Task: estimate the DFT (PBEsol) result for Ag3Bi2CuO6 (Pc) (remark: doubtful: the cell and its end members may not have kept one structure).
Answer: enthalpy of mixing ΔH_mix from the Pc end members Ag2BiO3 and Cu2BiO3 14.31 meV atom⁻¹

Q: What does r2SCAN meta-GGA give for ScF3 (scandium trifluoride) (Pm-3m)?
A: The lattice constant a is 4.041 angstrom, the ρ is 2.565 g/cc, the avg. NN distance r_NN is 2.021 angstrom and the average bond length from Sc to its 6 closest atoms is 2.021 angstrom.
Measurements on ScF3 (Pm-3m) find a = 4.014 Å (295 K, powder X-ray diffraction) and a density of 2.53 g/cm³ (293 K).

Task: estimate the r²SCAN+SOC result for a neutral vacancy on the selenium sublattice in NbSeSi (P4/nmm) (48 atoms per supercell).
Answer: DOS within ~0.4 eV of E_F 0.407 states/eV per atom

Q: What does DFT (PBEsol) give for iodine incorporated on the tellurium sublattice (site 3 of 3) in Ag3Te4V (Pmn2_1) (site fraction 1/16)?
A: The total spin moment per cell is 1 μ_B and the highest spin moment of any atom is 0.980 μ_B.

Q: What does HISS give for the (10-11) surface of Ni2Se3 (R-3c) (7.5 Å film)?
A: The calculated energy gap is 0.00 eV.

Q: What does PBEsol+DMFT give for the (100) surface of FePt (C2/m) (8.6 Å film)?
A: The maximum long-time d-shell magnetic moment in the paramagnetic phase is 2.789 μ_B and the maximum equal-time d-shell moment is 2.952 μ_B.

Q: What does MACE-MPA-0+D3(BJ) (machine-learned potential) give for tellurium incorporated on the arsenic sublattice (site 3 of 5) in Al3As5In3P (Pm) (site fraction 1/10)?
A: The ΔE_sub is 0.24 eV.

Q: What does HSEsol give for a neutral vacancy on the mercury sublattice in HgPd5Se (P4/mmm) (28 atoms per supercell)?
A: The DOS within ~0.4 eV of E_F is 0.287 states/eV per atom.

Q: What does rVV10 give for a nanosheet of ErISe (Pmmn) (2L) (remark: not the ground state)?
A: The avg. NN distance r_NN is 2.912 angstrom, the geometric thickness (center to center of the outermost atoms) is 15.33 angstrom and the average interlayer spacing is 8.708 angstrom.

Q: What does r2SCAN meta-GGA give for the (100) surface plane of Ca2Cu3O5 (Cmmm) (5.8 Å thick film)?
A: The avg. NN distance r_NN is 1.979 angstrom, the film thickness (nucleus to nucleus) is 3.910 angstrom and the smallest interatomic separation is 1.855 angstrom.

Task: estimate the EAM (force field) result for Ag3Cu (R-3m) (remark: without LO-TO splitting).
Answer: highest-frequency Γ mode without LO–TO splitting 203 1/cm

Q: What does optB88-vdW give for Ge2Rh4Y (P4_2/mnm)?
A: The DOS within ~0.4 eV of E_F is 0.690 states/eV per atom.

Task: estimate the PBEsol+DMFT result for gold incorporated on the iron sublattice in CsCl-type iron monoaluminide (site fraction 1/16).
Answer: maximum long-time d-shell magnetic moment in the paramagnetic phase 0.673 μ_B and maximum equal-time d-shell moment 1.767 μ_B

Q: What does RPA@r²SCAN give for NP2W3 (P-62c) (remark: doubtful: the cell and its end members may not have kept one structure)?
A: The enthalpy of mixing ΔH_mix from the P-6m2 end members WN and WP is 261.0 meV atom⁻¹.

Task: estimate the r2SCAN meta-GGA result for zinc incorporated on the silver sublattice in AgLa5 (P4/mmm) (site fraction 1/4).
Answer: ΔE_sub -0.11 eV

Task: estimate the DFT (PBEsol) result for Ta2Mo4B3C (Amm2) (remark: doubtful: the cell and its end members may not have kept one structure).
Answer: enthalpy of mixing ΔH_mix from the P4/mbm end members TaMo2B2 and TaMo2C2 36.27 meV atom⁻¹